How well do first-principles methods describe CeOs2Si2 (I4/mmm)?

### Lattice constant a
| source | value | notes |
|---|---|---|
| r²SCAN | 4.196 Å | calculated |
| experiment | 4.162 Å | structure refinement |

### Lattice constant c
| source | value | notes |
|---|---|---|
| r²SCAN | 9.69 Å | calculated |
| experiment | 9.848 Å | structure refinement |